DFT results

r2SCAN+rVV10 run on SnGe3Se3Te in Pm, under biaxial strain of +2.4% in the (001) plane finished: volume = 26.8 Å³ per atom
MACE-MPA-0+D3(BJ) (machine-learned potential) run on C2H6Hg2O6S2 in C2/c, at p = 1.5 GPa finished: volume = 12.3 Å³ per atom
vdW-DF2 run on Cs2NbO3F in I4mm finished: volume = 19.7 Å³ per atom
DFT (LDA) run on CdZnS2 in P3m1, -1% biaxial strain in the (0001) plane finished: volume = 21.2 Å³ per atom
DFT (r2SCAN) run on ScNb2O6 in P-1 finished: volume = 11.9 Å³ per atom
rVV10 run on Se (selenium) in Cmme finished: volume = 30.0 Å³ per atom; vs experimental value: Se (P21/c): volume 29.25 Å³/atom (150 K, diffraction)
SevenNet-l3i5+D3(BJ) (machine-learned potential) run on K2Na3Br5 in C2/m finished: volume = 30.1 Å³ per atom
DFT-PBEsol run on Mn2O3 (manganese(III) oxide) in R-3 finished: volume = 9.7 Å³ per atom; vs experimental value: volume 9.87 Å³/atom (diffraction)
DFT-PBEsol run on Fe3In2B2 in Cmmm, opposite spins on successive (001) layers finished: volume = 11.7 Å³ per atom
PET-OMat-S (machine-learned potential) run on Ru4NiCu3Al8 in Amm2, under biaxial strain of -1% in the (010) plane finished: volume = 13.2 Å³ per atom
DFT-PBEsol run on Co2Fe2PtNi3 in I4mm finished: volume = 11.3 Å³ per atom
PET-OMAD-S (machine-learned potential) run on MgHg3STe3 in Pmm2 finished: volume = 31.3 Å³ per atom
r2SCAN+D3(BJ) run on NiS2 (nickel disulfide) in P63mc finished: volume = 16.1 Å³ per atom; vs experimental value: NiS2 (Pa-3): volume 15.24 Å³/atom (135 K, diffraction)
DFT-PBEsol run on Mg7FeO8 in P4/mmm finished: volume = 9.4 Å³ per atom
r2SCAN+D3(BJ) run on 1T-Sc2CCl2 in P-3m1 finished: volume = 18.0 Å³ per atom
BEEF-vdW run on Heusler FeCo2Ga, at p = 6 GPa finished: volume = 11.4 Å³ per atom; vs experimental value: FeCo2Ga (Fm-3m) at ambient pressure: volume 11.80 Å³/atom (diffraction)
CHGNet 0.3.0 (machine-learned potential) run on CsMnOsO6 in P-31m finished: volume = 17.4 Å³ per atom
DFT (r2SCAN) run on Ga3Al3N4P2 in P3m1, ε_[11-20] = -4.5%, uniaxial finished: volume = 13.2 Å³ per atom
GFN1-xTB (tight binding) run on Pb4SSe2Te in Fmmm finished: volume = 26.5 Å³ per atom
DFT (r2SCAN) run on CaAuZn2Ga in I4mm finished: volume = 19.4 Å³ per atom
DFT-PBEsol run on Bi4Ti3O12 in I4/mmm, at 2.5 GPa finished: volume = 12.2 Å³ per atom; vs experimental value: Bi4Ti3O12 (Fmmm) at ambient pressure: volume 12.97 Å³/atom (diffraction)
hybrid DFT (HSE06) run on KYbO2 in R-3m finished: volume = 15.2 Å³ per atom
AM05 run on KNa4I5 in Immm finished: volume = 36.7 Å³ per atom
SevenNet-0 (machine-learned potential) run on Y2FeAl4Ge2 in I4/mmm finished: volume = 18.8 Å³ per atom